DFT results

formula & symmetry & case & functional & volume per atom [Å^3/atom] & experimental value \\
\hline
ordered Ta$_{0.5}$Nb$_{0.5}$N & P4/mmm & - & r2SCAN+SOC & 10.7 & - \\
NaCl-type barium monoselenide & - & biaxially strained by -2% in the (001) plane & PBE & 36.6 & unstrained BaSe (Fm-3m): volume 35.94 Å³/atom (diffraction) \\